First-principles data

Compound & Symmetry & System & Method & Remark & Result & expt. \\
\hline
Al5 Cu1 Ni4 & P4/m & - & r2SCAN & - & E_form -0.62 eV atom⁻¹ & - \\
Y2GeSiO7 & Cm & - & PBE & - & lowest zone-centre optic mode frequency (negative when imaginary) 92.16 cm⁻¹; average ε_∞ 3.345 & - \\
B1 N2 Sc1 & P3m1 & - & MACE-MPA-0 (machine-learned potential) & - & average volume per atom 10.0 Å3/atom & - \\
Cl6 Cr1 Ti1 & - & two-dimensional structure & HSE06 & - & magnetization M 0.50 μB/atom & - \\
InGa2P3 & R3 & at 1.5 GPa & HSE06@PBE & - & calculated minimum direct energy gap 1.638 eV & - \\
ordered MgS₀.₆Se₀.₂Te₀.₂ & R3m & - & PET-OMat-S (machine-learned potential) & - & Hill-averaged shear modulus G_H 17.31 GPa; E_VRH 46.20 GPa; elastic tensor component C11 73.66 GPa; elastic tensor component C12 34.34 GPa; elastic tensor component C13 30.17 GPa; elastic tensor component C33 83.13 GPa & - \\
Co1 Fe2 Mn1 & Cmmm & (100) plane strained biaxially by +4.5% & PBEsol & - & average DOS within approximately ±0.2 eV of the Fermi level 1.143 states/eV per atom; Fermi-surface average of v_F 2.536 10⁵ m/s; electron spin polarization in an energy window around E_F 16.21 %; largest on-site spin moment 2.426 μB; average in-plane normal stress (+ tensile, − compressive) 12.48 GPa & - \\
Ni3 Pd2 Pt3 Si4 & Pm & - & r2SCAN & doubtful: it includes the strain energy of another functional's geometry & E_form -0.59 eV atom⁻¹ & - \\
Bi1 In1 Sr1 & P6₃/mmc & - & PBE & - & average volume per atom 34.1 Å3/atom & - \\
C1 Hf2 Mo1 N2 & P3m1 & - & PBEsol & - & average volume per atom 11.1 Å3/atom & - \\
titanium orthosilicate & P-42₁m & - & r2SCAN & - & average electron effective mass 2.25 m₀ & - \\
zinc pyroarsenate & C2/m & - & PBE & - & direction-averaged hole mass m_h (harmonic mean) 1.652 m₀ & - \\
4H-Cu & P63/mmc & +0.5% uniaxial strain along [11-20] & PBE & - & density of states at the Fermi level 0.296 states/eV per atom; Fermi-surface average of v_F 9.938 10⁵ m/s & - \\
C9 Si7 & Pmm2 & - & rVV10 & - & average DOS within approximately ±0.4 eV of the Fermi level 0.074 states/eV per atom & - \\
hexagonal close-packed metallic lithium & - & - & SevenNet-l3i5 (machine-learned potential) & - & average volume per atom 20.1 Å3/atom & volume = 21.34 Å³/atom (78 K, diffraction) \\
hydrophilite (calcium dichloride) & - & - & PBEsol & - & lowest zone-centre optic mode frequency (negative when imaginary) 44.13 cm⁻¹ & - \\